Calculated properties

With LDA, we obtain for Al3BN2P2 (No. 115) (+2.4% biaxial strain in the (001) plane) (remark: without LO-TO splitting) a highest optical phonon frequency at Γ of 709 1/cm.
Calculations on Co2VZn (No. 225) with r2SCAN yield a lowest Γ-point phonon frequency excluding acoustic modes (imaginary reported as negative) of 226.6 1/cm.
In the lab, unstrained AgAlS2 (I-42d) shows a volume of 20.80 Å³/atom (diffraction). Calculations on chalcopyrite AgAlS2 (I-42d) (+1.2% biaxial strain in the (001) plane) with PET-OMAD-S (machine-learned potential) yield an atomic volume of 20.8 Å³ per atom.
With r2SCAN, we obtain for NbW (Cmmm) a bulk modulus of 245 GPa.
Calculations on NaAg3SiSe4 (P-43m) with r2SCAN yield a theoretical energy band gap of 1.03 eV.
With evGW@r²SCAN, we obtain for AlCuHg2Te4 (No. 82) a theoretical minimum direct band gap of 0.721 eV.
With r2SCAN, we obtain for ordered Cd0.25Hg0.5Zn0.25S0.25Te0.75 (No. 38) a density of 6.626 g/cm3, an average nearest-neighbor distance of 2.654 angstrom, a lattice parameter a of 4.409 angstrom, a unit-cell parameter b of 8.977 angstrom, a cell length c of 12.59 angstrom and a mean bond length at the Cd site for 4-fold coordination of 2.762 angstrom.
With SevenNet-l3i5 (machine-learned potential), we obtain for BiHMgSr (No. 129) an enthalpy of formation of -0.57 eV atom⁻¹.